1. monoclinic HgC2Se2 [Pc, monoclinic]: RPBE (remark: doubtful: it includes the strain energy of another functional's geometry) formation energy from the elements 0.6 eV per atom
2. tetragonal Y2MnNiPb2 [P-4m2, tetragonal]: PET-OMat-S (machine-learned potential) formation energy from the elements -0.3 eV per atom
3. rhombohedral Ga3AlO6 [R-3, rhombohedral]: revPBE (remark: doubtful: it includes the strain energy of another functional's geometry) formation energy from the elements -1.9 eV per atom
4. tetragonal Ca2GaSbO6 [P4/mmm, tetragonal]: MACE-MPA-0 (machine-learned potential) formation energy from the elements -2.3 eV per atom
5. monoclinic NiSnNb2O8 [C2/m, monoclinic]: DFT-LDA formation energy from the elements -2.2 eV per atom
6. orthorhombic NbTa3Si4 [Pmmm, orthorhombic]: r2SCAN meta-GGA formation energy from the elements -0.3 eV per atom
7. HfTa2C3 [P-3m1]: DFT-LDA (remark: doubtful: it includes the strain energy of another functional's geometry) formation energy from the elements -0.8 eV per atom
8. Y4AlN5 [R-3m]: PET-MAD-S 1.6 (machine-learned potential) formation energy from the elements -1.8 eV per atom
9. γ-germanium nitride [Fd-3m, cubic]: optB86b-vdW (remark: doubtful: it includes the strain energy of another functional's geometry) formation energy from the elements -0.1 eV per atom; vs measured: Ge3N4 (phase not stated): formation enthalpy = -15.1 kcal/mol (298 K)
10. trigonal NbTa2ReTe8 [P3m1, trigonal]: rev-vdW-DF2 formation energy from the elements -0.2 eV per atom
11. rhombohedral Zr4TiN5 [R-3m, rhombohedral]: DFT (PBEsol) formation energy from the elements -1.9 eV per atom
12. orthorhombic Al2AsPO8 [P222, orthorhombic]: SevenNet-0+D3(BJ) (machine-learned potential) formation energy from the elements -2.0 eV per atom
13. VMn2Al4 [Cmmm]: DFT (PBE) formation energy from the elements -0.1 eV per atom
14. AuGaO2 [P63/mmc]: DFT (PBEsol) formation energy from the elements -1.2 eV per atom
15. anatase-type ZrO2 [I41/amd]: DFT-LDA (remark: doubtful: it includes the strain energy of another functional's geometry) formation energy from the elements -3.7 eV per atom; vs measured: ZrO2 (monoclinic, P21/c): formation enthalpy = -1100.6 kJ/mol (298 K)
16. trigonal InGaAlP3 [P3m1, trigonal]: optB88-vdW formation energy from the elements -0.4 eV per atom
17. rhombohedral HfPd4AuZn2 [R-3m, rhombohedral]: r2SCAN meta-GGA (remark: doubtful: it includes the strain energy of another functional's geometry) formation energy from the elements -0.5 eV per atom
18. monoclinic PtCo3Sn2Si2 [Pm, monoclinic]: DFT-LDA (remark: doubtful: it includes the strain energy of another functional's geometry) formation energy from the elements -0.3 eV per atom
19. orthorhombic Hg3Sb [Pmmm, orthorhombic]: DFT-LDA (remark: doubtful: it includes the strain energy of another functional's geometry) formation energy from the elements 0.0 eV per atom
20. orthorhombic water [C222_1, orthorhombic]: PBE+D4 (remark: doubtful: it includes the strain energy of another functional's geometry) formation energy from the elements -1.0 eV per atom; vs measured: H2O (ice, P63/mmc): formation enthalpy = -292.72 kJ/mol (298 K)
21. TiWRuAl2 [I4mm]: LAK (remark: doubtful: it includes the strain energy of another functional's geometry) formation energy from the elements -0.4 eV per atom
22. tetragonal Sb2S2Te [I4/mmm, tetragonal]: PET-MAD-S 1.6 (machine-learned potential) formation energy from the elements 0.0 eV per atom
23. Mg3Y2P4 [P-43m]: MACE-MPA-0 (machine-learned potential) formation energy from the elements -0.7 eV per atom
24. orthorhombic lead titanate [Imma, orthorhombic]: DFT (PBEsol) formation energy from the elements -2.4 eV per atom; vs measured: PbTiO3 (macedonite, P4mm): formation enthalpy = -1198.7 kJ/mol (298.15 K)
25. Pt3Fe [C2/m]: DFT (PBE) (remark: not the ground state) formation energy from the elements -0.2 eV per atom; vs measured: Pt3Fe (Pm-3m): formation enthalpy = -82.78 kJ/mol (high-temperature direct synthesis calorimetry)
26. Sc3InN4 [Pm-3m]: PBE+rVV10L formation energy from the elements -1.4 eV per atom
27. trigonal Al8Te3Se3S2 [P3m1, trigonal]: PBE+D3(BJ) formation energy from the elements -0.5 eV per atom
28. rhombohedral TiHfCN [R3m, rhombohedral]: DFT (PBE) (remark: doubtful: it includes the strain energy of another functional's geometry) formation energy from the elements -1.5 eV per atom
29. baddeleyite-type titanium dioxide [P2_1/c, monoclinic]: DFT (PBE) formation energy from the elements -3.0 eV per atom; vs measured: TiO2 (phase not stated): formation enthalpy = -944.7 kJ/mol (298 K)
30. rhombohedral ZrSn2N4 [R3m, rhombohedral]: DFT (PBEsol) (remark: doubtful) formation energy from the elements -0.4 eV per atom
31. cubic Ti3VC4 [Pm-3m, cubic]: rev-vdW-DF2 formation energy from the elements -0.8 eV per atom
32. orthorhombic RuWO5 [Amm2, orthorhombic]: r2SCAN meta-GGA (remark: doubtful: it includes the strain energy of another functional's geometry) formation energy from the elements -1.7 eV per atom